Computed values

compound  space group  case  theory  remark  result  experiment
CsCl-type AuCd  -  +2.4% biaxial strain in (001), no Poisson relaxation  revPBE  -  density of states within about 0.2 eV of the Fermi level 0.262 states/eV per atom; mean Fermi velocity 15.02 10⁵ m/s; energy relative to the unstrained cell 14.12 meV/atom; mean in-plane stress, positive in tension 4.290 GPa  -
MnP-type FeAs  Pnma, #62  +1.6% biaxial strain in (001), no Poisson relaxation  DFT-PBEsol  doubtful  density of states within about 0.2 eV of the Fermi level 0.350 states/eV per atom; energy relative to the unstrained cell 7.622 meV/atom  -
CoAgSi2  Pmn2_1, #31  -  DFT (LDA)  -  density of states within about 0.2 eV of the Fermi level 0.393 states/eV per atom  -
fluorite-type Al2Cu  Fm-3m, #225  at p = 20 GPa  DFT (r2SCAN)  -  density of states within about 0.2 eV of the Fermi level 0.250 states/eV per atom; mean Fermi velocity 12.03 10⁵ m/s  -
Ni3Fe  R-3m, #166  +1% biaxial strain in (11-20), no Poisson relaxation  DFT (LDA)  -  density of states within about 0.2 eV of the Fermi level 1.196 states/eV per atom; mean Fermi velocity 2.728 10⁵ m/s; spin polarisation near the Fermi level -71.65 %; largest spin moment on one atom 2.621 μB  unstrained Ni3Fe (Pm-3m): ordered moment = 2.97 μB (for Fe, neutron diffraction)
WReTe4  P-6m2, #187  -  rSCAN  -  density of states within about 0.2 eV of the Fermi level 0.292 states/eV per atom; spin polarisation near the Fermi level 81.95 %; largest spin moment on one atom 0.913 μB  -
FeVO4  Cmmm  -  TPSS  -  density of states within about 0.2 eV of the Fermi level 0.522 states/eV per atom; spin polarisation near the Fermi level -71.05 %; largest spin moment on one atom 1.329 μB  FeVO4 (P-1): ordered moment = 4.51 μB (for Fe, the largest of three sites, along the ellipse's major axis, at 2 K, by neutron diffraction)
TaNbAsP  Cm  -1.5% biaxial strain in the (010) plane  DFT (LDA)  -  density of states within about 0.2 eV of the Fermi level 0.157 states/eV per atom  -
NaCl-type VH  -  -  DFT-PBE  -  density of states within about 0.2 eV of the Fermi level 0.781 states/eV per atom; mean Fermi velocity 3.052 10⁵ m/s  -
CuZnS2  P3m1, #156  -  WC  -  density of states within about 0.2 eV of the Fermi level 0.458 states/eV per atom; mean Fermi velocity 4.024 10⁵ m/s  -
Pt3NiSi4  Pm, #6  -  RPBE  -  density of states within about 0.2 eV of the Fermi level 0.279 states/eV per atom  -
PtNi3Ti2Si2  Pm  -  DFT-PBEsol  -  density of states within about 0.2 eV of the Fermi level 0.460 states/eV per atom  -
HfVAsP  Imm2, #44  -  optB88-vdW  -  density of states within about 0.2 eV of the Fermi level 0.659 states/eV per atom; mean Fermi velocity 1.974 10⁵ m/s; spin polarisation near the Fermi level -20.24 %; largest spin moment on one atom 0.567 μB  -
CoPt2Ni  P3m1, #156  +1.5% biaxial strain parallel to (0001)  WC  -  density of states within about 0.2 eV of the Fermi level 1.163 states/eV per atom; mean Fermi velocity 3.102 10⁵ m/s; spin polarisation near the Fermi level -64.07 %; largest spin moment on one atom 1.978 μB  -
CoNi3GeSi3  Pm, #6  -  DFT-PBEsol  -  density of states within about 0.2 eV of the Fermi level 0.292 states/eV per atom  -
InBeAs  P6_3/mmc, #194  in the unit cell of LiBeAs  DFT-PBEsol  -  density of states within about 0.2 eV of the Fermi level 0.373 states/eV per atom  -
ZrTi3Si3Ge  Pm, #6  -  PW91  -  density of states within about 0.2 eV of the Fermi level 0.300 states/eV per atom  -
V6FeAu  Pm-3  on the lattice of V6FeNi  DFT-PBEsol  -  density of states within about 0.2 eV of the Fermi level 0.905 states/eV per atom  -
TiAu2  I4/mmm  -  DFT-PBEsol  -  density of states within about 0.2 eV of the Fermi level 0.601 states/eV per atom; mean Fermi velocity 2.082 10⁵ m/s; spin polarisation near the Fermi level 33.47 %; largest spin moment on one atom 0.239 μB  -
Fe2GaSb  P2_1, #4  -2.4% biaxial strain parallel to (001)  DFT-PBEsol  -  density of states within about 0.2 eV of the Fermi level 0.880 states/eV per atom; spin polarisation near the Fermi level -60.58 %; largest spin moment on one atom 1.693 μB  -
Li2Nb2O3Se3  R3, #146  in the unit cell of Li2Nb2O3S3  DFT-PBEsol  doubtful  density of states within about 0.2 eV of the Fermi level 0.167 states/eV per atom  -
CaCu5-type LaCo5  P6/mmm  at 12 GPa  DFT (r2SCAN)  -  density of states within about 0.2 eV of the Fermi level 1.284 states/eV per atom; spin polarisation near the Fermi level -78.19 %; largest spin moment on one atom 1.732 μB  LaCo5 (P6/mmm) at ambient pressure: ordered moment = 1.76 μB (for Co, 293 K, time-of-flight neutron powder diffraction)
NbSSe  -  atomically thin sheet  DFT-PBEsol  -  density of states within about 0.2 eV of the Fermi level 0.889 states/eV per atom  -
ZrSe2  Fm-3m, #225  -  WC  doubtful  density of states within about 0.2 eV of the Fermi level 0.489 states/eV per atom  -
AuAlO2  P4/mmm, #123  -  vdW-DF-cx  doubtful  density of states within about 0.2 eV of the Fermi level 0.313 states/eV per atom  -
Ni2Ga3  P-3m1  -  DFT-PBE  -  density of states within about 0.2 eV of the Fermi level 0.296 states/eV per atom; Drude plasma energy (mean over directions) 5.330 eV; Drude plasma energy (in the basal plane) 5.739 eV; Drude plasma energy (along c) 4.399 eV; resistivity times mean free path, ρλ (mean over directions) 13.19 10⁻¹⁶ Ω m²; resistivity times mean free path, ρλ (in the basal plane) 11.54 10⁻¹⁶ Ω m²  -
AlCNi3  Pm-3m, #221  -  DFT-PBE  -  density of states within about 0.2 eV of the Fermi level 0.410 states/eV per atom  -
HfRhGe  P-62m, #189  -1% biaxial strain parallel to (0001)  DFT (r2SCAN)  -  density of states within about 0.2 eV of the Fermi level 0.532 states/eV per atom; energy relative to the unstrained cell 2.485 meV/atom; mean in-plane stress, positive in tension -2.666 GPa  -
Zn5Sb  R32, #155  -  DFT (LDA)  -  density of states within about 0.2 eV of the Fermi level 0.287 states/eV per atom  -
Ca4Au2PbBi  R-3m  -  DFT-PBEsol  doubtful  density of states within about 0.2 eV of the Fermi level 0.333 states/eV per atom  -
Ti3NiSi4  Pm, #6  -  DFT-PBEsol  -  density of states within about 0.2 eV of the Fermi level 0.489 states/eV per atom  -
HfN  Fm-3m  on the lattice of TiN  DFT-PBEsol  -  density of states within about 0.2 eV of the Fermi level 0.239 states/eV per atom; mean Fermi velocity 13.04 10⁵ m/s; shear modulus (Hill average) 273.3 GPa; Young's modulus (Hill average) 717.1 GPa; elastic constant C11 1468 GPa; elastic constant C12 220.8 GPa  unstrained HfN (cubic, Fm-3m): shear modulus = 202 GPa; unstrained HfN (rock salt, Fm-3m): Young's modulus = 498 GPa (orientation average from single-crystal elastic constants)